DFT (LDA) predicts that Lu4N2O3 in C2/m has a calculated lowest direct bandgap of 1.934 eV.
DFT (LDA) gives trigonal Bi2STeF2 in P3m1 a calculated lowest direct bandgap of 1.291 eV.
r2SCAN+D3(BJ) predicts that I2Br in C2 has a calculated lowest direct bandgap of 1.738 eV.
DFT (LDA) predicts that triclinic In2P2S2Te5Se in P1 (uniaxial [010] strain of +0.5%) has a calculated lowest direct bandgap of 0.657 eV.
DFT-HSE06 predicts that Fr4Na4Te3Se in I4mm has a calculated lowest direct bandgap of 2.488 eV.
HSE06+D3 gives rhombohedral ScI3 in R-3 ((0001)-plane biaxial strain: -3%) a calculated lowest direct bandgap of 3.237 eV, a strain-induced change in total energy of 9.316 meV atom⁻¹ and a mean in-plane stress (negative in compression) of -1.294 GPa.
DFT-r2SCAN gives monoclinic Na2AcYS4 in P2/m (P = 6 GPa) a calculated lowest direct bandgap of 2.578 eV.
r2SCAN+rVV10 gives trigonal Sn3S2Se4 in P-3m1 a calculated lowest direct bandgap of 1.329 eV.
DFT-HSE06 predicts that monoclinic PdSeO4 in C2/c (uniaxial [100] strain of +2.4%) has a calculated lowest direct bandgap of 3.500 eV.
DFT-HSE06 gives tetragonal Rb2HfIBr5 in I4mm ([110], [001] shear strain component = +0.75%) a calculated lowest direct bandgap of 3.792 eV.
CAM-B3LYP predicts that tetragonal LiAlS2 in I-42d has a calculated lowest direct bandgap of 7.541 eV.
DD-r2SCANH predicts that CdMg4O5 in I-4m2 has a calculated lowest direct bandgap of 4.875 eV.
WC predicts that rhombohedral RbYS2 in R-3m has a calculated lowest direct bandgap of 2.833 eV.
r2SCAN+rVV10 gives Lu2Si2O7 in C2/m (at 4 GPa) a calculated lowest direct bandgap of 5.274 eV. In the lab, Lu2Si2O7 (C2/m) at ambient pressure shows an optical gap of 7.15 eV (10 K, exciton peak in synchrotron VUV luminescence excitation).
TPSSh gives Ba2TiPdO6 in Fm-3m (on the lattice of Ba2ZrPdO6) a calculated lowest direct bandgap of 1.316 eV.
DFT-HSE06 gives rhombohedral LuInSe2 in R3m a calculated lowest direct bandgap of 2.192 eV.